PET-OMat-S (machine-learned potential) gives triclinic Ba<sub>2</sub>Te<sub>2</sub>SeS in P1, No. 1 a lowest zone-center optical phonon frequency (negative if imaginary) of 28.34 cm^-1.

MS-PBEl gives tetragonal Sc<sub>2</sub>CoAg in P4/mmm, No. 123 (at 6 GPa) a magnetic moment per atom of 0.18 μ_B/atom.

hybrid DFT (HSE06) gives antifluorite Li2Te in Fm-3m (-1.5% biaxial strain in the (001) plane) a mean atomic volume of 22.2 Å³/atom. Experimentally, unstrained Li2Te (Fm-3m) has a volume of 22.93 Å³/atom (diffraction).

r2SCAN+rVV10 predicts that monoclinic Pb<sub>2</sub>Mn<sub>2</sub>S<sub>3</sub>Te in Pm, No. 6 (remark: not the ground state) has a maximum spin magnetic moment on a single atom of 4.371 μ_B.

DFT (PBEsol) predicts that rhombohedral RbScTe<sub>2</sub> in R-3m, No. 166 has a Debye temperature from elastic constants of 205.4 K.

DFT (r2SCAN) gives orthorhombic Cd<sub>2</sub>HgZnSe<sub>4</sub> in Amm2, No. 38 a lowest zone-center optical phonon frequency (negative if imaginary) of 19.30 cm^-1, a lattice thermal conductivity (κ<sub>xx</sub> + κ<sub>yy</sub> + κ<sub>zz</sub>)/3 at 300 K of 1.470 W/(m·K) and an average κ<sub>L</sub> at 300 K (isotopically pure) of 1.482 W/(m·K).

MS2 gives rhombohedral CaMgSe<sub>2</sub> in R3m, No. 160 a mean atomic volume of 23.3 Å³/atom.

CHGNet 0.3.0 (machine-learned potential) gives chalcopyrite copper indium telluride (+5.4% shear strain between [110] and [001]) a strain-induced change in total energy of 0.682 meV/atom and a shear stress of 0.139 GPa.